In1 P1 S2 Se2 (P1) by HSE06 hybrid DFT → calculated smallest direct gap 3.151 eV
ordered GaP0.8Sb0.2 (I-4m2) by HSE06 hybrid DFT → calculated smallest direct gap 1.440 eV, hole mass (harmonic mean over directions) 0.217 m_e
Rb5CuSb2 (R-3m) by DFT (PBEsol) → calculated smallest direct gap 0.909 eV
Cu2 K2 S4 Th1 (C2/m), +1.5% biaxial strain parallel to (100), zero out-of-plane strain by CAM-B3LYP+SOC → calculated smallest direct gap 4.936 eV [experiment: unstrained Cu2 K2 S4 Th1 (C2/m): band gap = 2.17 eV (optical measurement)]